DFT results

With PBEsol+D3(BJ), we obtain for ordered Rb0.5Na0.5AgSe (space group P-3m1) (remark: doubtful: the gap is so narrow that the bands may be crossed or inverted) a computed direct gap Eg,dir of 0.120 eV.

With r2SCAN meta-GGA, we obtain for YAg2Si2 (space group I4/mmm) a mean atomic volume of 18.4 Å^3/atom.

With rVV10, we obtain for ZrSn3S8 (space group R-3m) (keeping the ZrSn3Se8 lattice) a lowest ω_opt(Γ) (< 0 if imaginary) of -50.57 cm^-1.

With DFT (PBEsol), we obtain for LiMgCuSn (space group F-43m) (keeping the LiMgPtSn lattice) a ρ(300 K) of 13.8 micro-ohm cm.

With r2SCAN meta-GGA, we obtain for Cu2InGaSe4 (space group I-4) a lowest ω_opt(Γ) (< 0 if imaginary) of 55.64 cm^-1, an average high-frequency dielectric constant of 6.843 and a directionally averaged long-wavelength refractive index of 2.616.

With DFT (PBEsol), we obtain for Sc2AgGa3 (space group Pmm2) a DOS within ~0.4 eV of EF of 0.540 states/eV per atom and a highest zone-center phonon frequency of the computed cell of 258.5 cm^-1.

With Stillinger-Weber (force field), we obtain for ordered Cd0.75Zn0.25S0.75Te0.25 (space group Pm) (biaxial ε∥ = -0.5%, (010) plane) an E(ε) − E(0) of 0.493 meV per atom and a mean biaxial stress (tension positive) of -0.620 GPa.

With LAK, we obtain for Cd2Pb2SSe3 (space group P3m1) a computed band gap Eg of 1.49 eV.

Calculations on BaMgCu2P2 (space group P-3m1) with optB86b-vdW (remark: doubtful: it includes the strain energy of another functional's geometry) yield an enthalpy of formation of -0.65 eV/atom.

With DFT (PBEsol), we obtain for TiAg (space group Pmma) a mean atomic volume of 16.3 Å^3/atom. Experimentally, TiAg (P4/mmm) has a volume of 17.17 Å³/atom (diffraction).

Calculations on SrHfO3 (strontium hafnate) (space group Cmcm) with r2SCAN meta-GGA yield a distance from strontium to the furthest atom in its first coordination sphere of 2.671 Å.

With r2SCAN meta-GGA, we obtain for CdSn2Se2Te (space group P3m1) a computed band gap Eg of 0.00 eV.

With PET-OMat-S (machine-learned potential), we obtain for Au4Cu (space group I4/mmm) (remark: without LO-TO splitting) a highest-frequency Γ mode without LO–TO splitting of 183 cm^-1.

Calculations on SnGe5C2 (space group R3m) with r2SCAN meta-GGA yield a lowest ω_opt(Γ) (< 0 if imaginary) of 53.21 cm^-1.

With rVV10, we obtain for TaSe2H (space group R3m) an enthalpy of formation of -0.68 eV/atom.

With PBEsol+D3, we obtain for NaGeAs (space group P3m1) a K0 of 39 GPa.